Calculated properties

crystal	symmetry	system	measured	functional	remark	result
FeAg$_2$ZnO$_4$ (iron silver zinc oxide)	P2/m, monoclinic	up-up-down magnetic order	-	AM05	-	mean density of states in a window of roughly ±0.4 eV centred on E$_F$ 0.416 states/eV per atom; degree of spin polarisation around E$_F$ -27.38 %; highest spin moment of any atom 1.726 μB; total energy with respect to the ferromagnetically initialised state 3.609 meV per Fe atom
Cr-Rh-Zn compound CrRh$_{12}$Zn$_3$	P4/mmm, tetragonal	-	-	DFT (PBEsol)	without LO-TO splitting	ω$_{max}$(Γ) 243 cm^-1
TiCo$_2$PtSi$_4$ (titanium cobalt platinum silicide)	Pm, monoclinic	-	-	r2SCAN meta-GGA	-	mean atomic volume 13.7 Å³/atom
sodium oxide	I4$_1$/amd, tetragonal	-	Na2O (anti-fluorite, Fm-3m): formation enthalpy -99.4 kcal/mol (298 K)	SevenNet-l3i5 (machine-learned potential)	-	formation enthalpy -1.02 eV per atom
Ni-Au-Sn compound Ni$_3$Au$_3$Sn$_2$	Pm, monoclinic	-	-	r2SCAN meta-GGA	-	theoretical bandgap 0.00 eV
Ir-Cu-Ga compound IrCu$_{12}$Ga$_3$	P4/mmm, tetragonal	-	-	r2SCAN meta-GGA	-	mean density of states in a window of roughly ±0.4 eV centred on E$_F$ 0.319 states/eV per atom
Al8Sb7As	Fmm2	-	-	BLYP	-	m$_h$* (harmonic average over directions) 0.187 m_0
V3PdCu	I4mm	-3% biaxial strain in the (001) plane	-	PET-OMat-S (machine-learned potential)	-	mean atomic volume 13.2 Å³/atom
Zr$_2$Se$_3$Te	C2/m, monoclinic	uniaxial strain ε = +1.5% along [010]	-	HSE06+D3	-	theoretical minimum vertical band gap 0.740 eV; strain energy per atom 2.325 meV per atom; applied uniaxial stress (σ > 0 for tension) 1.456 GPa
copper cadmium tin selenide	C2, monoclinic	-	Cu2CdSnSe4 (tetragonal, I-42m): band gap 0.89 eV	HSE06 hybrid DFT	-	theoretical bandgap 0.59 eV
magnesium silicide	Pnma, orthorhombic	pressurized to 8 GPa	Mg2Si (Fm-3m) at ambient pressure: volume 21.22 Å³/atom (diffraction)	DFT (PBEsol)	-	mean atomic volume 17.4 Å³/atom
Hf$_6$AlGa$_2$N$_3$ (hafnium aluminum gallium nitride)	C2/m, monoclinic	-	-	r²SCAN+SOC	-	mean density of states in a window of roughly ±0.4 eV centred on E$_F$ 0.324 states/eV per atom
TiZrCN	R3m	-	-	r2SCAN meta-GGA	-	mean density of states in a window of roughly ±0.2 eV centred on E$_F$ 0.295 states/eV per atom; Fermi velocity averaged over the Fermi surface 6.756 10⁵ m/s
Sr$_3$SnGe$_5$P$_6$	Cm, monoclinic	-	-	MS0	doubtful: it includes the strain energy of another functional's geometry	formation enthalpy -0.41 eV per atom
Mg-Pd-Ag compound MgPd$_4$Ag$_4$	I4/mmm, tetragonal	+1.5% (110) biaxial strain	-	r2SCAN meta-GGA	-	mean atomic volume 16.2 Å³/atom
C8H20Cl4Se2Sn	P21/c	at 0.5 GPa	-	HSE06+D3(BJ)	-	theoretical minimum vertical band gap 3.715 eV; m$_h$* (harmonic average over directions) 2.801 m_0
In$_2$Al$_2$STe$_3$	P3m1, trigonal	+2% (0001) biaxial strain	-	r²SCANh	-	theoretical bandgap 1.10 eV
SrMg2La	Fm-3m	-	-	HSE06 hybrid DFT	-	theoretical bandgap 0.00 eV
Mg-Pt-Al compound Mg$_5$Pt$_6$Al	Immm, orthorhombic	-	-	HSE06 hybrid DFT	-	mean density of states in a window of roughly ±0.4 eV centred on E$_F$ 0.187 states/eV per atom
Ag$_3$Te$_6$BrCl$_2$	P1, triclinic	pressurized to 6 GPa	-	DFT (PBEsol)	doubtful: the average over energy may be far from the value at the Fermi level itself, and can even change the other way	mean density of states in a window of roughly ±0.4 eV centred on E$_F$ 0.240 states/eV per atom
In$_4$Si$_3$GeO$_{14}$	R$\bar{3}$m, rhombohedral	-	-	MACE-MPA-0 (machine-learned potential)	-	elastic constant C$_{44}$ 117.2 GPa; Voigt-Reuss-Hill Poisson ratio ν$_{VRH}$ 0.316; longitudinal sound velocity v$_l$ (polycrystalline) 7.232 km s⁻¹; aggregate shear-wave velocity V$_S$ 3.752 km s⁻¹; Θ$_D$ (elastic) 577.5 K
Zr3HfO8	Pmm2	+3% shear strain between [100] and [010]	-	r2SCAN meta-GGA	doubtful	m$_h$* (harmonic average over directions) 1.221 m_0
C$_2$H$_6$O$_6$	P2$_1$/c, monoclinic	-	-	r²SCAN+D3(BJ)	doubtful	m$_h$* (harmonic average over directions) 1.684 m_0
InGaSTe	Ima2, orthorhombic	pressurized to 4.5 GPa	-	PBE0	-	mean atomic volume 24.1 Å³/atom
Ru-Rh-Al compound Ru$_3$RhAl$_4$	Cmmm, orthorhombic	-	-	SCAN	-	mean density of states in a window of roughly ±0.2 eV centred on E$_F$ 0.594 states/eV per atom
Fe9Ge	C2/m	+1.6% uniaxial strain along [001]	-	DFT (PBEsol)	-	degree of spin polarisation around E$_F$ -6.11 %; highest spin moment of any atom 2.416 μB; strain energy per atom 2.908 meV per atom; applied uniaxial stress (σ > 0 for tension) 4.910 GPa
Na3VTe4	I-43m	-	-	DFT-LDA	-	formation enthalpy -0.53 eV per atom
Ge$_5$SiC$_4$	Imm2, orthorhombic	pressurized to 3 GPa	-	DFT (PBEsol)	-	mean atomic volume 13.4 Å³/atom
Ca$_2$Al$_3$GaTe$_8$ (calcium aluminum gallium telluride)	C2, monoclinic	-	-	DFT (PBEsol)	doubtful: it relaxed to a cell whose proportions differ from the given one's by over 8%	electron effective mass m* 0.50 m_0
Pb$_2$SnSiP$_4$	I$\bar{4}$, tetragonal	-	-	SOGGA11	doubtful: it relaxed to a cell whose proportions differ from the given one's by over 8%	formation enthalpy -0.03 eV per atom
LaYAg3Zn	Cm	-1% biaxial strain in the (100) plane	-	r2SCAN meta-GGA	-	mean atomic volume 22.3 Å³/atom
Zr-Rh-Mn compound Zr$_4$RhMn	I422, tetragonal	-	-	r2SCAN meta-GGA	-	theoretical density 7.381 g/cc; average nearest-neighbor distance 2.756 Å; cell parameter a 6.347 Å; lattice parameter c 5.838 Å; average distance from the Mn site to its 10 nearest neighbors 2.788 Å